DFT results

Crystal & Space group & Case & Functional & Remark & Result & experiment \\
\hline
C$_{13}$H$_{12}$N$_{2}$O$_{2}$ & P$\bar{1}$ & - & HSE06+D3 & - & calculated smallest direct gap 3.711 eV & - \\
Kr & P6$_{3}$/mmc & - & QSGW & - & calculated smallest direct gap 12.49 eV; median energy of the optical transitions 18.19 eV & Kr (solid, Fm-3m): band gap 11.7 eV (from Wannier series limit, n=2 and 3 lines, optical exciton series) \\
N$_{2}$O & Pnma & at 2 GPa & HSE06+D3 & - & calculated smallest direct gap 7.566 eV & - \\
AlAsO$_{4}$ & Cmcm & on the lattice of AlNbO4 & PBEsol & - & calculated smallest direct gap 1.873 eV & - \\
monoclinic C₁₂H₈AuN₅O₃ & No. 5 & - & rVV10 & - & calculated smallest direct gap 1.234 eV & - \\
Mg4Mo3WN8 & Imm2 & -2% biaxial strain in the (001) plane & GW (G0W0 from r2SCAN) & - & calculated smallest direct gap 2.045 eV & - \\
C$_{10}$H$_{6}$Cl$_{2}$N$_{2}$S$_{2}$ & P$\bar{1}$ & - & HSE06+D3(BJ) & - & calculated smallest direct gap 3.293 eV & - \\
AuCl$_{3}$ & P2$_{1}$/c & +1% biaxial strain in the (001) plane & GW (G0W0 from r2SCAN) & - & calculated smallest direct gap 3.742 eV & - \\
Y$_{4}$C$_{3}$ & I$\bar{4}$3d & at 4.5 GPa & LDA & - & calculated smallest direct gap 0.281 eV & - \\
GaSiO3 & P-31m & - & HSE12 & - & calculated smallest direct gap 5.871 eV; hole mass (harmonic mean over directions) 0.591 m_e & - \\
chalcopyrite CuGaS2 & I-42d & - & PBE0-1/3 & - & calculated smallest direct gap 3.614 eV & band gap 2.43 eV \\
GaInSSe$_{2}$ & P3m1 & on the lattice of InSbSSe2 & HSE06 & - & calculated smallest direct gap 1.191 eV & - \\
NaHS & P21/m & on the lattice of NaHSe & r2SCAN & - & calculated smallest direct gap 3.568 eV & - \\
VTaIn$_{6}$O$_{8}$ & Pmm2 & +1.6% biaxial strain in the (001) plane & HSE06 & - & calculated smallest direct gap 2.389 eV; energy relative to the unstrained cell 1.607 meV/atom; mean in-plane stress, positive in tension 0.867 GPa & - \\
velikite (SnHgCu$_{2}$S$_{4}$) & - & -4.5% uniaxial strain along [100] & GAM & doubtful: the gap is so narrow that the bands may be crossed or inverted & calculated smallest direct gap 0.046 eV & unstrained SnHgCu2S4 (I-42m): optical gap 0.9 eV (at an unstated temperature) \\
oxammite (C$_{2}$H$_{10}$N$_{2}$O$_{5}$) & - & at 2 GPa & DD-RSH-CAM & - & calculated smallest direct gap 8.035 eV & - \\